Calculated properties

We ran GFN1-xTB (tight binding) on trigonal ordered Ga<sub>0.5</sub>Al<sub>0.5</sub>As (space group No. 156) and found that its atomic volume is 22.8 Å3/atom.
We ran PBE+D4 on a sheet of MgCl2 (two layers, turned 180°, Cl over Cl) and found that its VBM depth below vacuum is 8.22 eV.
When cubic Mg<sub>3</sub>As<sub>2</sub> (space group No. 224) is calculated with DFT-PBE (remark: doubtful: it includes the strain energy of another functional's geometry), the formation enthalpy is -0.43 eV atom⁻¹. Experiment gives Mg3As2 (cubic, Ia-3) a formation enthalpy of -421 kJ/mol.
When monoclinic ordered Hf<sub>0.5</sub>Zr<sub>0.5</sub>TiN (space group No. 4) (superlattice with 2/2 periodicity) is calculated with DFT-PBEsol, the DOS near E<sub>F</sub> (about ±0.4 eV) is 0.525 states/eV per atom.
We ran DFT (LDA) on hexagonal LaSrGe<sub>4</sub> (space group No. 191) (superlattice with 1/1 periodicity) and found that its calculated band gap is 0.00 eV.
When orthorhombic ordered Ta<sub>0.25</sub>Nb<sub>0.75</sub>C (space group No. 25) is calculated with MACE-MPA-0 (machine-learned potential), the K<sub>0</sub> is 348 GPa.
When rutile NbO<sub>2</sub> is calculated with DFT-PBEsol, the atomic volume is 11.6 Å3/atom. When NbO2 (I41/a) is measured, the volume is 11.69 Å³/atom (diffraction).
We ran PBE0@PBE on trigonal Ga<sub>4</sub>InAlP<sub>6</sub> (space group No. 156) (superlattice with 2/2 periodicity) and found that its calculated band gap is 2.47 eV.
We ran rev-vdW-DF2 on trigonal ordered Mo<sub>0.5</sub>W<sub>0.5</sub>TeSe (space group No. 156) (superlattice with 1/1 periodicity) and found that its density is 8.357 g/cm3, its mean NN distance is 2.615 angstrom, its lattice parameter a is 3.424 angstrom, its cell parameter along the c axis is 13.56 angstrom, its average distance from W to its 6 nearest neighbors is 2.647 angstrom and its average distance from Mo to its 6 nearest neighbors is 2.641 angstrom.
When cubic ordered Si<sub>0.5</sub>Ge<sub>0.5</sub>O<sub>2</sub> (space group No. 216) (superlattice with 1/1 periodicity) is calculated with DFT (r2SCAN), the density is 2.431 g/cm3, the mean NN distance is 1.623 angstrom, the lattice parameter a is 7.664 angstrom, the average distance from Si to its 4 nearest neighbors is 1.604 angstrom and the average distance from Ge to its 4 nearest neighbors is 1.714 angstrom.
When an atomically thin sheet of InSe (bilayer, one layer rotated by 180°, Se directly above Se) is calculated with PBE+D3(BJ), the calculated direct gap E<sub>g</sub>,dir is 1.276 eV.
When Mg6O4SeS (space group P-3m1) (1 + 1 superlattice) is calculated with DFT-PBE, the DOS near E<sub>F</sub> (about ±0.4 eV) is 0.044 states/eV per atom.